First-principles data

| Formula | Space group | Case | experimental value | Method | Remark | Result |
|---|---|---|---|---|---|---|
| Y3In5 | Cmmm, No. 65 | - | - | DFT-PBEsol | - | D(E) averaged from about 0.2 eV below to about 0.2 eV above EF 0.509 states/eV per atom; Voigt–Reuss–Hill shear modulus 34.41 GPa; Hill Young's modulus EH 87.38 GPa; VRH Poisson's ratio 0.270; polycrystalline longitudinal sound velocity 3.932 km/s; aggregate shear-wave velocity VS 2.208 km/s |
| Ni7Si | Fm-3m | - | - | TM | - | net spin moment 0.4 μ_B/atom |
| Sc5In3 | Cmmm, No. 65 | - | - | TM | doubtful: it includes the strain energy of another functional's geometry | ΔE relative to P4/mmm 2.51 meV/atom |
| Co2VSi2 | I4/mmm, No. 139 | - | - | PET-OMat-S (machine-learned potential) | - | lowest ω_opt(Γ) (< 0 if imaginary) 116.0 cm^-1 |
| carbon diselenide | R-3c, No. 167 | - | - | HSE12 | - | computed band gap 3.6 eV |
| Pt6GaGe | I-42m, No. 121 | +1.6% (001) biaxial strain | - | PET-OMat-S (machine-learned potential) | - | V/N 16 Å3/atom |
| V2CO | P63/mmc, No. 194 | strained +2.4% in shear between [0001] and [1-100] | - | HISS | - | D(E) averaged from about 0.2 eV below to about 0.2 eV above EF 0.286 states/eV per atom; strain-induced change in total energy 1.436 meV/atom; shear stress σs 2.132 GPa |
| V3WTi2C6 | C2/m | on the lattice of Nb3WTi2C6 | - | DFT-r2SCAN | - | D(E) averaged from about 0.4 eV below to about 0.4 eV above EF 0.487 states/eV per atom |
| NiSn2Bi | P21/m, No. 11 | - | - | DFT-PBEsol | - | avg. NN distance at the Ni site (9 neighbors) 2.853 Å |
| Sr2SnH8 | C2/m, No. 12 | - | - | DFT-HSE06 | - | me* 0.85 m₀ |
| CdCu2O3 | Cmmm | - | - | DFT-PBEsol | - | V/N 11 Å3/atom |
| Fe6InSi | R-3m, No. 166 | - | - | DFT-r2SCAN | - | net spin moment 1.9 μ_B/atom |
| PbCd2STe2 | Imm2 | - | - | DFT-PBEsol | - | formation enthalpy -0.3 eV/atom |
| BaTaCoO6 | P312, No. 149 | ferromagnetic alignment | - | optB86b-vdW | doubtful: the cell isn't fully relaxed | V/N 14 Å3/atom |
| CaBAsO5 | P3121 | on the lattice of CaBPO5 | - | HSE06+BSE | - | index of refraction n at a wavelength of 589 nm accounting for electron-hole attraction 1.793 |
| strontium peroxide | I4/mmm, No. 139 | - | - | DFT-HSE06 | - | computed band gap 4.6 eV |
| Ba3BiO | Pm-3m, No. 221 | +1% (111) biaxial strain | - | MN12-SX | - | computed band gap 0.0 eV |
| GeSnC | I-4m2, No. 119 | - | - | PET-OMAD-S (machine-learned potential) | - | formation enthalpy 0.6 eV/atom |
| zinc sulphide | P3m1, No. 156 | -2.4% (11-20) biaxial strain | unstrained ZnS (zincblende, F-43m): band gap 3.85 eV (19 K, measured value quoted from literature) | GLLB-SC | - | computed band gap 3.7 eV |
| indium monosulfide | Pnnm, No. 58 | - | band gap 1.9 eV (single crystal, 300 K, optical measurements) | DFT-PBEsol | - | computed band gap 0.8 eV |
| SiGe3N4O2 | P1, No. 1 | (001) biaxial strain, ε∥ = +4.5%, ε⊥ = 0 | - | DFT-r2SCAN | doubtful: two programs disagree under PBEsol | strain-induced change in total energy 44.51 meV/atom |
| Cu4Sb4Se3STe4 | Pm, No. 6 | (001) biaxial strain, ε∥ = -3%, ε⊥ = 0 | - | r2SCAN+D3(BJ) | - | mh* (harmonic average over directions) 0.439 m₀; strain-induced change in total energy 19.49 meV/atom; mean in-plane stress σ∥ (positive = tensile) -4.313 GPa |
| Cd3S2Te | P63mc | - | - | DFT-PBEsol | - | computed band gap 0.0 eV |
| C5N4 | R3c, No. 161 | at p = 1 GPa | - | GLLB-SC | doubtful | me* 2.33 m₀ |